Calculated properties

orthorhombic PZT 50/50 (Pb₂ZrTiO₆) [Pmm2, #25], (001) biaxial strain, ε = -1.5%
functional: SevenNet-0 (machine-learned potential)
strain energy: 2.272 meV atom⁻¹
half-trace of the in-plane stress tensor (compression negative): -1.553 GPa

tetragonal AlPb₂NbO₆ [I4mm, #107], 100% unlike-species pairs, Amm2 ordering
functional: PBE
remark: doubtful
harmonic mean of the directional hole effective masses: 0.457 m_0

tetragonal HgZn₃S₄ [P4̄m2, #115], (001) biaxial strain, ε = -2.4%
functional: PBEsol
minimum optical phonon frequency ω_min at the Γ point (imaginary modes negative): 28.94 cm^-1

hexagonal Ge₃Si₃N₈ [P6̄, #174]
functional: PBE
remark: doubtful
harmonic mean of the directional hole effective masses: 4.444 m_0

W3Mo5N8 [P-3m1], -1% biaxial strain in the (0001) plane
functional: PET-OMAD-S (machine-learned potential)
strain energy: 3.911 meV atom⁻¹
half-trace of the in-plane stress tensor (compression negative): -6.405 GPa

trigonal Na₃LiS₄ [P3̄m1, #164], (0001) biaxial strain, ε = -1.2%
functional: LDA
out-of-plane strain ε⊥ for the (0001) orientation: 0.430 %

trigonal TiSiC₂ [P3m1, #156]
functional: LDA
bulk elastic modulus: 185 GPa

hexagonal InC [P6₃/mmc, #194]
functional: optB86b-vdW
remark: without LO-TO splitting
highest phonon wavenumber at q = 0 (without LO–TO splitting): 481 cm^-1

monoclinic LaY₅Al₂O₁₂ [Cm, #8]
functional: PBEsol
remark: doubtful
harmonic mean of the directional hole effective masses: 1.944 m_0

BaPbHf2O6 [Amm2]
functional: PBEsol+U
remark: doubtful
harmonic mean of the directional hole effective masses: 1.624 m_0

tetragonal Rb₂Ge₂Cl₃Br₃ [P4̄m2, #115]
functional: PBEsol
theoretical density: 3.668 g/cm³
mean NN distance: 2.852 angstrom
unit cell dimension a: 5.311 angstrom
lattice parameter c: 10.63 angstrom
avg. NN distance at the Rb site (12 neighbors): 3.757 angstrom

tetragonal LaScB₄C₄ [P4/m, #83]
functional: PBEsol
average volume per atom: 10.3 A^3/atom

Cs [Im-3m]
functional: PBE+D3(BJ)
density of states N(E) averaged over approximately EF ± 0.2 eV: 1.130 states/eV per atom
average Fermi velocity: 6.298 10⁵ m/s

wurtzite AlN [P63mc], +1% uniaxial strain along [0001]
functional: PET-OMat-S (machine-learned potential)
remark: without LO-TO splitting
highest phonon wavenumber at q = 0 (without LO–TO splitting): 699 cm^-1
expt.: AlN (F-43m): highest zone-centre phonon = 646 cm⁻¹ (film, infrared spectroscopic ellipsometry)

tetragonal SnSi₃ [P4̄m2, #115]
functional: GFN1-xTB (tight binding)
average volume per atom: 24.1 A^3/atom

tetragonal Sr₂TiZrO₆ [P4/mmm, #123]
functional: HSE06
computed smallest direct gap: 3.874 eV